- ScCoNiB2 in #119: HSE bulk modulus B 218 GPa
- RbKCu2O2 in Amm2: GGA-PBEsol V/N 22.2 Å3/atom
- Ag2Ga2Se3Te in #5: SCAN0 computed minimum vertical band gap 2.099 eV
- LiAg in R-3m: r2SCAN+D3(BJ)-ATM+SOC V/N 15.8 Å3/atom; vs experiment: LiAg (Pm-3m): volume 15.90 Å³/atom (diffraction)
- Rb2Na2ZrS3Se in #1: GGA-PBEsol bulk modulus B 12 GPa
- pyrochlore lutetium titanate, pressurized to 3 GPa: GGA-PBEsol (remark: without LO-TO splitting) highest Γ-point phonon frequency 800 cm-1
- PdNb2S4Se2 in #12: HSE06+D3(BJ) V/N 18.7 Å3/atom
- SnGeO4 in #119, ε_biax = -0.8% in the (001) plane: GW (G0W0@r2SCAN) computed minimum vertical band gap 4.242 eV